First-principles data

F4 Ga1 Li1 in Cmmm was studied in rSCAN, where its calculated band gap equals 6.35 eV.
ordered Sr₀.₇₅Ba₀.₂₅S in Pm-3m was studied in HSE06, where its calculated band gap equals 3.23 eV.
Within HSE06, ordered BaZr₀.₅Ti₀.₅N₂ in P4mm (+2.4% biaxial strain in the (001) plane, other dimensions held) is found to have a calculated band gap of 1.99 eV.
Within MS-B86bl, Ag1 Al5 in P1 is found to have a calculated band gap of 0.00 eV.
Within HSE06+D3, Cl1 H1 Te1 Zr1 in R3m is found to have a calculated band gap of 2.24 eV.
Within HSE12s, Ag2 Ga2 Sc1 in I4/mmm (on the lattice of YAg2Ga2) is found to have a calculated band gap of 0.00 eV.
Ca2MgS3 in Cc (on the lattice of Ca2MgSe3) was studied in vdW-DF-cx, where its calculated band gap equals 3.12 eV.
Within SOGGA11-X, Al1 B7 P8 in P3m1 is found to have a calculated band gap of 3.07 eV.
Within HSE06, Ba1 O8 P2 Ti1 in P-3m1 is found to have a calculated band gap of 4.16 eV. When Ba1 O8 P2 Ti1 (phase not stated) is measured, the band gap is 3.8 eV (298 K).
Within HSE06, Ag1 Mg1 Pt4 Sb1 in P4/mmm is found to have a calculated band gap of 0.00 eV.
Within PBEsol, zincblende BeTe is found to have a calculated band gap of 1.84 eV. Experiment gives it a band gap of 2.7 eV (zincblende).
Ag2InGaTe4 in I-4 (at 8 GPa) was studied in r2SCAN, where its calculated band gap equals 1.10 eV. As measured, AgGa0.5In0.5Te2 (alloy, I-42d) has a band gap of 1.16 eV (film, 295 K, optical absorption edge).
LaCuAl2Ga in I4mm (-1.5% biaxial strain in the (001) plane) was studied in LDA, where its calculated band gap equals 0.00 eV.
Within HSE06, Cs4 Cu1 K1 O2 S1 in P4/mmm is found to have a calculated band gap of 2.17 eV.
In1 Pd3 Pt4 in I4/mmm (on the lattice of Pt4Pd3Al) was studied in BEEF-vdW, where its calculated band gap equals 0.00 eV.
Within LC-ωPBE, Bi1 Nb1 O4 in C2/c (-2% biaxial strain in the (001) plane) is found to have a calculated band gap of 8.81 eV. In experiments on unstrained Bi1 Nb1 O4 (phase not stated), the band gap is 2.6 eV.
Within HISS, BaCaSr2Au8 in C2/m is found to have a calculated band gap of 0.00 eV.
Al1 O4 V1 in Cmcm was studied in HSE06, where its calculated band gap equals 4.75 eV.
Within HISS, F6 Li1 Mo1 Rb2 in Fm-3m (on the lattice of K2LiMoF6) is found to have a calculated band gap of 5.56 eV.
Within MS0, Ge1 Sc2 Te1 in R3m is found to have a calculated band gap of 0.00 eV.
Ca2 Cl2 S1 in P-3m1 was studied in CAM-B3LYP, where its calculated band gap equals 7.79 eV.
Within BLYP, Al1 Ni1 Ru1 Sc1 in F-43m is found to have a calculated band gap of 0.00 eV.
Within HSE03, ordered Nb₂CSe₀.₅S₀.₅Te in Cm is found to have a calculated band gap of 0.00 eV.
Within HISS, Co5 Fe4 in I4/mmm (remark: doubtful: the cell isn't fully relaxed) is found to have a calculated band gap of 0.00 eV.
Within HSE06, Al2 Se2 Te1 in I4₁md is found to have a calculated band gap of 3.32 eV.
Within LDA, Ag1 Mg6 Sn1 in P4/mmm (on the lattice of Mg6InSn) is found to have a calculated band gap of 0.00 eV.
Be3 Hg2 Te6 Zn1 in P3m1 was studied in HSE06, where its calculated band gap equals 1.07 eV.
Within HSE06, Ti4IrAu in P4/mmm is found to have a calculated band gap of 0.00 eV.
Within HSE06, Ba2BiTaO6 in R-3 (at 15 GPa) is found to have a calculated band gap of 3.28 eV. Measurements on Ba2BiTaO6 (R-3) find a band gap of 3.2 eV (film, 40 nm, optical absorption).
Within HSE06, ordered Zn₀.₂₅Mg₀.₇₅S₀.₇₅Se₀.₂₅ in R3m (on the lattice of CdMg3S3Se) is found to have a calculated band gap of 3.07 eV.
3R-GaSe (+1% uniaxial strain along [1-100]) was studied in DD-r²SCANH, where its calculated band gap equals 2.12 eV. When unstrained GaSe (R3m) is measured, the band gap is 2.1 eV (Photoluminescence).
Se1 Zn1 in R3m was studied in PBEsol+U, where its calculated band gap equals 1.34 eV. Measurements on Se1 Zn1 (cubic, F-43m) find a band gap of 2.67 eV (300 K).